Simulation summary

| Compound | Space group | System | measured | Theory | Remark | Result |
|---|---|---|---|---|---|---|
| diamond cubic Si | Fd-3m, #227 | - | volume 20.02 Å³/atom (300 K, diffraction) | PET-OMat-S (machine-learned potential) | - | atomic volume 20.4 Å3/atom |
| Al2NP(11-20) | R3m, #160 | film thickness 3.4 Å | - | PBEsol+D3(BJ) | - | conduction band minimum below the vacuum level 3.27 eV |
| TiPtSi | I-4m2, #119 | neutral Pt_Ti, biaxial ε∥ = -0.8%, (001) plane in the ordered lattice's basis, cell size 24 atoms | - | HSE06 | doubtful | net magnetic moment of the simulation cell (spin only) 2 μB; largest local spin magnetic moment μ_spin 0.525 μB |
| AlInO3 | R3c, #161 | - | - | PBEsol | - | cell parameter a 5.150 Å; length of lattice vector c 13.34 Å; calculated density 6.172 g/cm³; mean distance to the closest neighbouring atom 1.935 Å; closest atom–atom distance 1.893 Å |
| cubic ReO3 | - | neutral Vac_Re, 32-atom host supercell, Re-rich regime | - | r2SCAN | - | formation energy 12.55 eV |
| NaBaPdH3 | P63/mmc, #194 | Li_Na, 1 in every 6 substituted | - | PBE | - | cell parameter a 6.046 Å; length of lattice vector c 6.171 Å; average distance from the dopant site to its 6 nearest neighbors 2.183 Å; relative variation of the volume per atom -1.833 % |
| LiHg3 | P63/mmc | Mg substituting for Li, under +1.2% of biaxial strain in the (0001) plane, 16.7% Mg | - | PBEsol | - | DOS within ~0.4 eV of EF 0.283 states/eV per atom |
| Ge5STe4 | Cm | (010) surface, 4.1 Å film | - | HSE06 | doubtful | calculated min. direct gap 0.949 eV |
| B1 ZrN(001) | - | film thickness 4.6 Å | - | LDA | doubtful: it includes the strain energy of another functional's geometry | γ_surf 1.86 J/m^2 |
| In3Al2GaP2As4 | C2 | - | - | r2SCAN | - | conduction-band effective mass 0.08 m_0 |
| rock-salt CdO(110) | - | film thickness 6.7 Å | bulk CdO (Fm-3m): band gap 0.8 eV | revPBE | - | calculated bandgap 0.00 eV |
| YTaW4 | F-43m | - | - | MACE-MPA-0 (machine-learned potential) | - | E_form 0.10 eV atom⁻¹ |
| HfZr3O8 | I-42m, #121 | Y_Zr (site 1 of 2), 1 in every 6 substituted | - | PBE | - | net magnetic moment of the simulation cell (spin only) 0.943 μB; largest local spin magnetic moment μ_spin 0.108 μB |
| NaAgPdH4 | I-4m2, #119 | - | - | r2SCAN | doubtful: the cell and its end members may not have kept one structure | mixing enthalpy with respect to I4/mmm Na2PdH4 and I4/mmm Ag2PdH4 15.78 meV per atom |
| CaCuP(11-20) | P63/mmc, #194 | film thickness 8.1 Å | - | rev-vdW-DF2 | doubtful: it includes the strain energy of another functional's geometry | γ_surf 1.23 J/m^2 |
| cubic BaTiO3 | - | - | volume 12.89 Å³/atom (diffraction) | rev-vdW-DF2 | - | atomic volume 13.0 Å3/atom |
| HfO2 | P42/nmc, #137 | - | HfO2 (phase not stated): smallest direct gap 5.9 eV | PBE0@PBE | - | calculated min. direct gap 7.263 eV |
| IrRhAs2I2 | - | nanosheet | - | PBEsol | doubtful: the cell and its end members may not have kept one structure | mixing energy relative to isostructural RhAsI and IrAsI sheets -7.364 meV per atom |
| BaGeF6(11-20) | R-3m, #166 | film thickness 11.2 Å | - | PBE | - | mean distance to the closest neighbouring atom 1.958 Å; film thickness (nucleus to nucleus) 10.09 Å; closest atom–atom distance 1.811 Å |
| InGa4AlN6 | Cm | (010) surface, 14.7 Å film | - | CHGNet 0.3.0+D3(BJ) (machine-learned potential) | - | γ_surf 1.35 J/m^2 |
| TaNbP2(010) | Pmm2, #25 | film thickness 14.9 Å | - | r2SCAN | - | γ_surf 2.81 J/m^2 |
| HInO2(100) | Pmn21, #31 | film thickness 9.9 Å | - | PBEsol+D3(BJ) | - | conduction band minimum below the vacuum level 4.87 eV |
| In2GaP3 | Imm2 | - | - | LDA | - | E_form -0.27 eV atom⁻¹ |
| Zn5S2Se2Te(010) | Imm2, #44 | film thickness 4.0 Å | - | r2SCAN | - | calculated min. direct gap 2.336 eV |